{"formula": "Cd3Zn5S5Se3", "sg": "P3m1, trigonal", "xc": "PBEsol", "elastic Debye temperature θD [K]": 263.7}
{"formula": "zinc-blende BeS", "sg": "F-43m", "case": "-1% biaxial strain in the (110) plane", "xc": "r2SCAN", "volume [Å³ per atom]": 14.2}
{"formula": "O1-NiO2", "sg": "P-3m1", "xc": "HSE06+D3", "calculated minimum direct energy gap [eV]": 2.840}
{"formula": "K3ScNb2O8", "sg": "P-3m1, trigonal", "xc": "PBEsol", "ε∞ (isotropic average)": 3.488, "long-wavelength index of refraction (isotropic average)": 1.868, "refractive index difference ne − no": 0.024}
{"formula": "beta-cristobalite SiO2", "sg": "I-42d, tetragonal", "case": "-2% uniaxial strain parallel to [110]", "xc": "mBEEF", "energy difference ΔE with respect to the unstrained lattice [meV/atom]": 1.376, "stress along the uniaxial loading direction (positive for tension) [GPa]": -0.997}
{"formula": "Sn2CSi", "sg": "C2, monoclinic", "xc": "PBEsol", "volume [Å³ per atom]": 19.9}
{"formula": "MnNi5", "sg": "P4/mmm, tetragonal", "xc": "MGGAC", "remark": "not the ground state", "calculated band gap [eV]": 0.00}
{"formula": "MgSe", "sg": "P42/mnm, tetragonal", "case": "(100)-plane biaxial strain: -0.8%", "measured": "unstrained MgSe (rock salt, Fm-3m): density 4.21 g/cm³", "xc": "r2SCAN", "c-axis length [angstrom]": 4.236, "ρ [g/cm^3]": 3.138, "avg. NN distance rNN [angstrom]": 2.551, "shortest Se–neighbor distance in the first coordination shell [angstrom]": 2.551, "first-shell Se bond distance (max.) [angstrom]": 2.593, "strain perpendicular to the (100) plane [%]": 1.339}
{"formula": "chalcopyrite CuGaS2", "case": "-2% uniaxial strain parallel to [110]", "measured": "unstrained CuGaS2 (I-42d): volume 18.72 Å³/atom (diffraction)", "xc": "LDA", "volume [Å³ per atom]": 17.7}
{"formula": "Hf2SnSe6", "sg": "P-3m1, trigonal", "case": "(0001)-plane biaxial strain: +1.5%", "xc": "HSE06+D3", "calculated band gap [eV]": 1.28}
{"formula": "SrYScTe4", "sg": "P2/m", "xc": "SevenNet-0 (machine-learned potential)", "G_VRH [GPa]": 14.89, "Hill Young's modulus EH [GPa]": 38.30, "ω_max(Γ) of the simulation cell [cm⁻¹]": 181.7, "alloy formation enthalpy from the P2/m parent compounds SrY2Te4 and SrSc2Te4 [meV/atom]": 6.605, "polycrystalline Poisson's ratio ν (Hill average)": 0.286, "longitudinal wave velocity of the polycrystalline aggregate [km/s]": 3.241}
{"formula": "Ag2PbO2", "sg": "C2/c, monoclinic", "case": "(010)-plane biaxial strain: -2.4%", "xc": "HSE06", "calculated minimum direct energy gap [eV]": 2.660}
{"formula": "Y2ZrP3", "sg": "I4/mmm, tetragonal", "case": "(001)-plane biaxial strain: +0.5%", "xc": "HSE06", "min. optical phonon freq. at Γ (imag. as negative) [cm⁻¹]": 106.4}
{"formula": "Zn2SiO4", "sg": "I-42m", "measured": "Zn2SiO4 (rhombohedral, R-3): refractive index 1.71 (anisotropic)", "xc": "HSE06+BSE", "BSE refractive index at 589 nm": 1.822}
{"formula": "NiPd3Si8", "sg": "Pm-3m, cubic", "xc": "MS0", "calculated band gap [eV]": 0.00}
{"formula": "ScGaAlN3", "sg": "I4mm, tetragonal", "xc": "PET-MAD-S 1.6+D3(BJ) (machine-learned potential)", "G_VRH [GPa]": 168.1, "Hill Young's modulus EH [GPa]": 406.2, "single-crystal elastic constant C11 [GPa]": 485.5, "single-crystal elastic constant C12 [GPa]": 52.49, "single-crystal elastic constant C13 [GPa]": 153.8, "single-crystal elastic constant C33 [GPa]": 395.2}